Al₆P₅As in #156, pressurized to 0.5 GPa
functional: BEEF-vdW
calculated minimum vertical band gap: 2.424 eV

β-cristobalite silicon(IV) oxide in #122, +0.8% (001) biaxial strain
functional: r2SCANh
calculated minimum vertical band gap: 7.385 eV
strain energy per atom: -0.049 meV atom⁻¹
mean in-plane stress σ∥ (positive = tensile): 0.276 GPa
experiment: unstrained SiO2 (P42/mnm): optical gap = 8.75 eV (single crystal, 290 K, optical absorption threshold)

TlInZnSiTe₄ in #23, uniaxial [100] strain of +0.5%
functional: LAK
calculated minimum vertical band gap: 0.631 eV

indium orthoniobate in #12
functional: r2SCAN meta-GGA
calculated minimum vertical band gap: 4.294 eV

Mg₃CdSSeTe₂ in #8, pressurized to 1 GPa
functional: HSEsol
calculated minimum vertical band gap: 2.318 eV

CaAlAsO in P63mc
functional: N12-SX
calculated minimum vertical band gap: 3.514 eV

ordered In₀.₈Ga₀.₂Sb in #44
functional: HSE12s
calculated minimum vertical band gap: 0.375 eV
experiment: In0.8Ga0.2Sb (alloy, F-43m): band gap = 0.23 eV (polycrystal, 300 K, electrical and optical)

Al₃PSb₂ in #119, +1% (110) biaxial strain
functional: LMBJ
calculated minimum vertical band gap: 1.372 eV

AlIn₃P₃As in #6
functional: DFT (PBEsol)
calculated minimum vertical band gap: 0.786 eV

Ga₂AlPSb₂ in #156, keeping the Ga₂AlPAs₂ lattice
functional: DFT (PBEsol)
remark: doubtful: the gap is so narrow that the bands may be crossed or inverted
calculated minimum vertical band gap: 0.445 eV

Li2SrS2 in P-3m1
functional: WC
calculated minimum vertical band gap: 3.750 eV

RbKCaSnO4 in P2/m
functional: HSE06 hybrid DFT
calculated minimum vertical band gap: 3.790 eV

RbHgScF₆ in #149, uniaxial [112̄0] strain of +1.2%
functional: SOGGA11-X
calculated minimum vertical band gap: 7.715 eV

SrNiF₆ in #166, pressurized to 8 GPa
functional: HSE06 hybrid DFT
calculated minimum vertical band gap: 4.059 eV

Rb2SrSnS4 in I-42m
functional: HSE06 hybrid DFT
calculated minimum vertical band gap: 3.475 eV

Cu3N in Pm-3m, +1.5% uniaxial strain along [111]
functional: CAM-B3LYP
calculated minimum vertical band gap: 4.381 eV
strain energy per atom: 0.630 meV atom⁻¹
σ (uniaxial, tension positive): 0.967 GPa
experiment: Cu3N (Pm-3m): smallest direct gap = 2.15 eV (film, direct, activated reactive evaporation)

CuNbO₃ in #12, -1.5% (100) biaxial strain
functional: HSE06 hybrid DFT
calculated minimum vertical band gap: 2.412 eV
strain energy per atom: 2.015 meV atom⁻¹
mean in-plane stress σ∥ (positive = tensile): -1.494 GPa
experiment: unstrained CuNbO3 (C2/m): smallest direct gap = 2.09 eV (powder, diffuse reflectance)

MgCd₅ZnTe₇ in #160
functional: mTASK
calculated minimum vertical band gap: 2.095 eV

aluminium thiophosphate in #82
functional: rSCAN
calculated minimum vertical band gap: 3.015 eV

In₃AlP₃Sb in #8, keeping the Ga₃AlP₃Sb lattice
functional: DD-r2SCANH
calculated minimum vertical band gap: 1.455 eV

Sr₄GeTeI₂ in #10, uniaxial [100] strain of +3%
functional: HISS
calculated minimum vertical band gap: 0.762 eV
strain energy per atom: 4.135 meV atom⁻¹
σ (uniaxial, tension positive): 1.119 GPa

Tl₂BaSn₂Te₄ in #12
functional: HSE06 hybrid DFT
calculated minimum vertical band gap: 1.163 eV

MgZn7O8 in P3m1, +1.5% biaxial strain in the (0001) plane
functional: vdW-DF-C09
calculated minimum vertical band gap: 1.192 eV

Cd₂Ga₂O₅ in #160, keeping the Zn₂Ga₂O₅ lattice
functional: HSE06 hybrid DFT
calculated minimum vertical band gap: 1.911 eV